[r²SCAN] sodium tantalum oxide NaTaO3 [R3c], (11-20) surface, 8.2 Å slab: theoretical lowest direct bandgap = 3.396 eV; vs measured: bulk NaTaO3 (orthorhombic perovskite, Pnma): band gap 4.0 eV
[GGA-PBEsol] orthorhombic RuB2: volume per atom = 8.8 Å³/atom; vs measured: volume 8.97 Å³/atom (diffraction)
[MACE-MPA-0 (machine-learned potential)] scandium indium gallium oxide ScInGa2O6 [R3], Hg-for-In substitution (Hg_In), 1 in every 4 substituted: substitutional energy = 3.80 eV
[GGA-PBE] Ru3Rh2NiAl6 intermetallic [C2/m], neutral Ru vacancy (V_Ru) (14-fold site), cell size N_atoms = 24: electronic density of states near the Fermi level (within about 0.4 eV) = 0.318 states/eV per atom